crystal & space group & case & theory & remark & result & experimental value \\
\hline
Ti9Ge5Si2 & I-42m & spin-orbit: if heavy & DFT (r2SCAN) & - & line resistivity at 8 nm linewidth and 300 K (square cross-section, r2SCAN with any spin-orbit coupling correction) 40.8 micro-ohm cm & - \\
TaV4C5 & I4/m & - & DFT (r2SCAN) & - & cell volume per atom 9.4 Å^3/atom & - \\
YB2C2 & Pbam & - & DFT (PBEsol) & - & heat of formation -0.47 eV/atom & - \\
Li3HfTa2Ir3Ga2Si & Imm2 & - & hybrid DFT (HSE06) & - & cell volume per atom 14.3 Å^3/atom & - \\
Gd2FeOsB4(10-1) surface & P2_1/m & - & DFT (r2SCAN) & - & surface energy γ 1.95 J/m^2 & - \\
CaV2O5 & Pmmn & - & Boltzmann equation in the hybrid HSE06 & without scattering by spins & κL,max/κL,min (HSE06, 300 K) 1.9; HSE06 lattice thermal conductivity along the least conductive direction at 300 K 3.61 W/(m·K); mean phonon thermal conductivity at 300 K from Boltzmann transport with the HSE06 hybrid functional 5.49 W/(m·K) & - \\
Ba3Al7Si16(211) surface & P-43n & - & DFT (r2SCAN) & - & surface energy γ 0.88 J/m^2 & - \\
Sc2Os3Al(10-12) surface & P6_3/mmc & - & DFT (r2SCAN) & - & workfunction 3.86 eV & - \\
CuSeO3 & Pnma & - & r2SCAN+U & - & cell volume per atom 14.9 Å^3/atom & CuSeO3 (P-1): volume = 13.20 Å³/atom (diffraction) \\
Ca2BiMnSe4 & P4/mmm & - & r2SCAN+rVV10 & - & cell volume per atom 25.4 Å^3/atom & - \\
B12O15N2 & R32 & - & r2SCAN, Reuss's bound at 300 K & - & bulk modulus in the Reuss approximation at T = 300 K from the r2SCAN meta-GGA 8.2 GPa & - \\
CaZn10In(110) surface & I4_1/amd & - & DFT (r2SCAN) & - & surface energy γ 0.83 J/m^2 & - \\